First-principles data

compound	symmetry	case	experiment	functional	result
ZrSiC₂	No. 156	-	-	r2SCAN	energy of formation -0.32 eV per atom
NiMnLiSi	No. 216	-	-	r2SCAN	energy of formation -0.33 eV per atom
MgS	P63/mmc	-	MgS (Fm-3m): volume 17.61 Å³/atom (diffraction)	r2SCAN	volume 21.1 Å³ per atom
PbBiInTe4	P3m1	-	-	r2SCAN+rVV10	energy of formation -0.36 eV per atom
potassium hexachloromolybdate(IV)	No. 128	-	K2MoCl6 (Fm-3m): formation enthalpy -1475 kJ/mol (single crystal, 298 K)	r2SCAN+U+rVV10	energy of formation -1.68 eV per atom
Ba₄Sb₂IBr	No. 166	-	-	DD-r2SCANH with spin-orbit coupling	excess of the least direct gap over the band gap by DD-r2SCANH 0.17 eV
MoSm₂SiO₈	No. 82	-	-	r2SCAN	volume 12.3 Å³ per atom
Sn₃CdMg₅	No. 156	-	-	r2SCAN	density 4.21 g/cm³; energy above competing phases 12 meV/atom; cohesive energy 2.36 eV/atom; states at Fermi level 0.07 per eV per atom
UAl₂O₆	No. 162	-	-	r2SCAN+U	shear modulus 109 GPa; Young's modulus 281 GPa
CsAs₂F₇	No. 42	-	-	r2SCAN	net moment 0.00 μB per atom
BiPbNi₂Hf₂	No. 122	-	-	r2SCAN	density 12.53 g/cm³; cohesive energy 4.86 eV/atom; states at Fermi level 0.39 per eV per atom
CoCrO3	R3c	transition: Curie	-	r2SCAN+rVV10 fit to orders	Curie-Weiss temperature by the fit to orders 171 K; magnon bandwidth by the fit to orders 50 meV; spin-wave stiffness by the fit to orders 65 meV Å²